## rhombohedral SnHfO4 [R-3m, #166]
PBE results
computed band gap: 1.80 eV

## orthorhombic Sb4Se3S3 [Pmn2_1, #31], -0.8% biaxial strain in the (010) plane
LDA results
computed band gap: 0.80 eV
lab value: Sb4Se3S3 (alloy, Pnma): band gap = 1.33 eV (nanostructure, optical absorption)

## SiGe [P-6m2], -0.8% uniaxial strain along [11-20]
Tersoff (force field) results
minimum optical phonon frequency ω_min at the Γ point (imaginary modes negative): 84.61 cm^-1

## Ni3Cu3Sn2 [Amm2], +2.4% biaxial strain in the (100) plane, other dimensions held
RPBE results
DOS near E_F (about ±0.2 eV): 0.602 states/eV per atom